Computed values

Q: What does DFT (PBEsol) give for the neutral Pt_La defect (next to 1 La, 12 Pt and 3 Zn) in La₃Pt₈Zn (space group Cm) (36 atoms per supercell)?
A: The mean outward shift of the defect site's first shell of neighbours is -0.179 Å and the largest shift of a host atom is 0.895 Å.

Task: estimate the optPBE-vdW result for ordered CuInSe₁.₂₅S₀.₇₅ (space group Imm2).
Answer: energy of mixing from CuInS2 and CuInSe2 in the P-4m2 structure 5.806 meV/atom

Q: What does DFT (r2SCAN) give for Ba₆GaSb₂ (space group P6̄2m)?
A: The density of states within about 0.4 eV of the Fermi level is 0.945 states/eV per atom.

As measured, Ti2O3 (R-3c) has a volume of 10.53 Å³/atom (diffraction).
Task: estimate the r2SCAN+D3(BJ) result for corundum-type Ti₂O₃ (space group R3̄c).
Answer: volume 10.2 Å³ per atom

Task: estimate the DFT (r2SCAN) result for BaAgAlGe2 (space group I-4m2).
Answer: density of states within about 0.4 eV of the Fermi level 0.306 states/eV per atom

Q: What does EV93 give for the (001) surface of Cd3O2Cl2 (space group P21/c) (11.9 Å film)?
A: The ionization potential is 5.85 eV.

Task: estimate the r2SCAN-L result for the neutral V_Ta defect (next to 8 Ta) in Ta₁₀Nb₃ (space group P1̄) (supercell size: 26 atoms, chemical potential limit: Ta-rich) (remark: doubtful: it includes the strain energy of another functional's geometry).
Answer: defect formation energy 2.83 eV

Q: What does DFT (r2SCAN) give for the (10-11) surface of V7Co6 (space group R-3m) (4.0 Å film)?
A: The surface energy is 3.22 J/m².

Q: What does DFT (LDA) give for a free-standing 2D crystal of ordered PdTeSe₀.₅S₀.₅ (space group P3m1) (1-layer)?
A: The density of states within about 0.2 eV of the Fermi level is 0.396 states/eV per atom.

Task: estimate the DFT (r2SCAN) result for the (010) surface of SrLaIr₂Ge₄ (space group Amm2) (4.4 Å thick layer).
Answer: work function 2.89 eV

Q: What does LAK give for Ir substituting for Co in MgCoGe (space group P4/nmm) (1 in 8) (remark: doubtful: it includes the strain energy of another functional's geometry)?
A: The substitution energy is -1.19 eV.

Q: What does DFT (r2SCAN) give for the In_Pd defect (site 1 of 5) in MgPd₁₄Sb (space group P4/mmm) (1/28 substitution)?
A: The density of states within about 0.4 eV of the Fermi level is 0.970 states/eV per atom.

Q: What does HSE12s give for the (112̄0) surface of SrPt₂Si (space group P6₂22) (4.1 Å thick layer)?
A: The work function is 3.09 eV.

Q: What does rev-vdW-DF2 give for a neutral S vacancy (site 6 of 7) in Nb2Mo2S7Se (space group Pm) (24-atom cell)?
A: The density of states within about 0.4 eV of the Fermi level is 0.482 states/eV per atom.

Task: estimate the GAM result for the C_N defect (site 1 of 3) in HfTi₅N₅ (space group P1̄) (1/15 substitution).
Answer: substitution energy 1.48 eV

Task: estimate the DFT (r2SCAN) result for the Cr_Cu defect in Cu3Au-type PdCu₃ (1/24 substitution).
Answer: density of states within about 0.4 eV of the Fermi level 0.366 states/eV per atom

Q: What does PET-OMAD-S (machine-learned potential) give for the (112̄0) surface of ZnGaAsS (space group R3m) (17.6 Å thick layer)?
A: The surface energy is 0.54 J/m².

Q: What does DFT (PBEsol) give for Ag₄Au₄Sn (space group Imm2)?
A: The bulk modulus is 131 GPa.

Task: estimate the DFT (r2SCAN) result for the (101) surface of CaSc₄Zn₅ (space group P4/mmm) (13.2 Å thick layer).
Answer: density of states within about 0.2 eV of the Fermi level 0.848 states/eV per atom

Task: estimate the DFT (r2SCAN) result for a neutral Zr vacancy (20-fold site) in ZrCuAl2 (space group C2/m) (36-atom cell).
Answer: density of states within about 0.4 eV of the Fermi level 0.333 states/eV per atom

Task: estimate the SG4 result for the (100) surface of Ta₅Pt (space group C2/m) (19.3 Å thick layer).
Answer: density of states within about 0.2 eV of the Fermi level 0.895 states/eV per atom

Q: What does hybrid DFT (HSE06) give for the Cl_S defect in ordered Sc₂AsSe₀.₅S₀.₅ (space group P2/m) (1/4 substitution)?
A: The density of states within about 0.4 eV of the Fermi level is 0.346 states/eV per atom.

Q: What does DFT (PBEsol) give for Hf₃RhCo₂ (space group P4/mmm)?
A: The calculated band gap is 0.00 eV.

Q: What does DFT (r2SCAN) give for the (110) surface of SrLaAgIn (space group F4̄3m) (5.5 Å thick layer)?
A: The mean distance to the nearest neighbour is 3.120 Å, the distance between the film's outermost nuclei is 3.820 Å and the shortest distance between two atoms is 3.047 Å.